Simulation summary

ScS (space group P-6m2) / HSE12+SOC / calculated band gap Eg: 0.00 eV; vs measured: ScS (Fm-3m): band gap 0 eV (metallic, no gap)
BaCu₂BP (space group I4mm, no. 107), lattice parameters set to BaIr₂BP values / vdW-DF / calculated band gap Eg: 0.00 eV
MgInNO (space group Pmc2₁, no. 26) / DFT (LDA) / calculated band gap Eg: 0.47 eV
Cd₇S₂Se₃Te₂ (space group R3m, no. 160) / HSE12s / calculated band gap Eg: 0.83 eV
CuAgB₂S₄ (space group I4̄, no. 82), (100) in-plane biaxial strain of +2.4% / r2SCANh / calculated band gap Eg: 2.88 eV
ordered Mg₀.₂₅Cd₀.₇₅Te (space group R3m, no. 160) / r2SCAN+SOC / calculated band gap Eg: 1.20 eV
intermetallic HfSn₂ (space group I4/mcm, no. 140) / hybrid DFT (HSE06) / calculated band gap Eg: 0.00 eV
WSi (space group P4/nmm), +2% uniaxial strain along [100], other dimensions held / DFT (LDA) / calculated band gap Eg: 0.00 eV
CsAuZnSe2 (space group Cmme), +3.38% shear strain between [001] and [100] / HLE17 / calculated band gap Eg: 2.63 eV
Sn₂Be₂SSe₃ (space group P3m1, no. 156) / B3LYP / calculated band gap Eg: 0.88 eV
hafnium tin sulfide (HfSn₃S₈) (space group R3̄m, no. 166), lattice parameters set to TiSn₃S₈ values / DD-r2SCANH / calculated band gap Eg: 1.84 eV
CsBrF₂ (space group R3̄m, no. 166), (0001) in-plane biaxial strain of -0.75% / AM05 / calculated band gap Eg: 3.15 eV